First-principles data

| crystal | symmetry | case | method | remark | result | experimental value |
|---|---|---|---|---|---|---|
| UCo4Sn | #216 | - | PBEsol+SOC | - | density of states within about 0.2 eV of the Fermi level 1.224 states/eV per atom | - |
| Ca2IrNi3P4 | #115 | at 16 GPa | PBEsol+DMFT | - | largest lasting moment of a d shell in the paramagnet 0.120 μB; largest instantaneous moment of a d shell 0.980 μB; mass enhancement of the quasiparticles 1.128 | - |
| Cd5ZnSTe5 | P3m1 | - | r2SCAN-L | - | mean electron effective mass 0.11 m_e | - |
| YMnNi4 | F-43m | - | r2SCAN+SOC | - | net magnetic moment 0.93 μB/atom | - |
| Cu2B2S3Se | Pc | +1.5% uniaxial strain along [100] | GGA-PBEsol | - | onset of strong absorption (10 per μm) 2.713 eV; reflectance at 589 nm 31.07 %; refractive index at 589 nm 3.519; extinction coefficient at 589 nm 0.035; refractive index at 193 nm 2.735; extinction coefficient at 193 nm 1.627 | - |
| Cs2RbTaS2Se2 | #3 | - | GGA-PBEsol | - | formation energy -1.19 eV/atom | - |
| Sr2SeI2 | #166 | - | mBJ | - | mean electron effective mass 0.88 m_e | - |
| Ag5Si | Amm2 | +3% uniaxial strain along [100] | SCC-DFTB (tight binding) | - | density of states within about 0.2 eV of the Fermi level 0.387 states/eV per atom; energy relative to the unstrained cell 5.026 meV/atom; uniaxial stress, positive in tension 2.816 GPa | - |
| ZnPtF6 | #148 | - | GGA-PBEsol | - | density 6.304 g/cm³; mean distance to the nearest neighbour 1.952 Å; lattice constant a 4.989 Å; lattice constant c 13.72 Å; mean distance from the Zn site to its 6 nearest neighbours 2.021 Å | density = 6.31 g/cm³ (LiSbF6 type, powder), a = 4.98, c = 13.82 Å (diffraction) |
| C7H6ClNO2 | P-1 | at 3 GPa | HSE06+D3 | doubtful | mean electron effective mass 3.92 m_e | - |
| Lu6Zn4CdSi | Cmmm | - | PET-MAD-S 1.6 (machine-learned potential) | - | volume 21.2 Å³/atom | - |
| fcc Ar | #225 | -0.8% biaxial strain in the (111) plane | rVV10 | - | energy relative to the unstrained cell 0.243 meV/atom; mean in-plane stress, positive in tension -0.102 GPa | - |
| V2Cu3Ni3 | #47 | +3.6% uniaxial strain along [010], other dimensions held | TASK | - | net magnetic moment 0.66 μB/atom | - |
| PbMnWO6 | #149 | on the lattice of BaMnWO6 | BEEF-vdW | - | largest spin moment on one atom 2.795 μB | - |
| TaNb5W4Al2 | I4mm | - | PET-OMat-S (machine-learned potential) | - | formation energy -0.08 eV/atom | - |
| BaCo2Cl6 | #162 | - | GGA-PBEsol | - | largest spin moment on one atom 2.397 μB | - |
| HfPd2In | #123 | +0.75% uniaxial strain along [100] | PET-OMat-S (machine-learned potential) | - | energy relative to the unstrained cell 0.232 meV/atom; uniaxial stress, positive in tension 0.495 GPa | - |
| InGa6N7 | R3m | -1.5% uniaxial strain along [1-100] | GGA-PBEsol | - | mean electron effective mass 0.13 m_e | - |
| ordered In0.4Ga0.6As | #44 | +2% biaxial strain in the (001) plane | r2SCAN meta-GGA | - | lattice constant a 4.210 Å; lattice constant b 21.14 Å; lattice constant c 5.718 Å; density 5.309 g/cm³; mean distance to the nearest neighbour 2.502 Å; shortest distance from As to its first shell of neighbours 2.470 Å | - |
| A15 Nb3Pt | Pm-3n | - | optB88-vdW | doubtful: it includes the strain energy of another functional's geometry | formation energy -0.41 eV/atom | - |
| Ga5AlN2P4 | #156 | - | SCAN0 | doubtful: the k-mesh, or the interpolation on it, may be too coarse | calculated band gap 0.69 eV | - |
| Fe3PbTe2 | P63/mmc | - | HSE03 | - | net magnetic moment 1.51 μB/atom | - |
| Cu2CdSiS4 | #121 | - | AK13 | - | hole mass (harmonic mean over directions) 0.913 m_e; median energy of the optical transitions 6.314 eV | - |
| FeCo2PtNi4 | #47 | - | r2SCAN meta-GGA | - | volume 11.5 Å³/atom | - |
| C8H8I4 | P21/c | +3% uniaxial strain along [010], other dimensions held | r2SCAN+D3(BJ) | - | hole mass (harmonic mean over directions) 1.383 m_e | - |
| PuAl2 | #65 | - | PBEsol+SOC | - | net magnetic moment 0.00 μB/atom | - |
| NpPt | #63 | +1% biaxial strain in the (001) plane | r2SCAN meta-GGA | - | density of states within about 0.2 eV of the Fermi level 0.917 states/eV per atom; mean Fermi velocity 3.786 10⁵ m/s; spin polarisation near the Fermi level 36.28 %; largest spin moment on one atom 3.678 μB; energy relative to the unstrained cell 1.269 meV/atom; mean in-plane stress, positive in tension 0.887 GPa | - |
| ZnPb2SnS4 | #12 | - | PET-OMat-S (machine-learned potential) | doubtful: it relaxed to a cell whose proportions differ from the given one's by over 8% | volume 25.6 Å³/atom | - |
| Cs2InCrI6 | Fm-3m | - | DFT-LDA | not the ground state | largest spin moment on one atom 2.794 μB | - |
| La3CP | #63 | - | HSE12 | - | density of states within about 0.2 eV of the Fermi level 0.618 states/eV per atom | - |
| Hf4ZrSe8Te2 | P3m1 | - | rev-vdW-DF2 | - | formation energy -1.24 eV/atom | - |
| Ag2MgSnSTe3 | Cc | on the lattice of Ag2CdSnSTe3 | HISS | - | calculated smallest direct gap 1.203 eV | - |